First-principles data

## MgLiBi [F-43m]
DFT-PBE results
remark: doubtful
lowest zone-center optical phonon frequency (negative if imaginary): 74.84 cm^-1

## CdHgSe2 [P-4m2], (001) plane strained biaxially by +1%
DFT-PBE results
lowest zone-center optical phonon frequency (negative if imaginary): 30.00 cm^-1

## Cu2Mn2AsBi [P4mm]
SevenNet-l3i5 (machine-learned potential) results
atomic volume: 17 Å³ per atom

## Bi4S3Te3 [R3m]
DFT-HSE06 results
calculated energy gap: 0.5 eV
expt.: Bi2Te1.5S1.5 (alloy, R-3m): band gap 0.2 eV (ARPES at 10-80 K)

## In3NSb2 [Immm]
PBE+D3(BJ) results
electronic density of states near the Fermi level (within about 0.2 eV): 0.336 states/eV per atom

## SnCdS2 [P4/mmm], uniaxial ε_[100] = +3%, ε⊥ = 0
MS2 results
electronic density of states near the Fermi level (within about 0.2 eV): 0.167 states/eV per atom
mean carrier speed at the Fermi energy: 6.580 10⁵ m/s

## TiSnS2Se2 [P3m1], -1% biaxial strain in the (0001) plane
PBE+D3(BJ) results
atomic volume: 22 Å³ per atom

## calcium difluoride (CaF2) [P4/mmm]
DFT-r2SCAN results
structural energy difference relative to the Pnma form: 213.4 meV atom⁻¹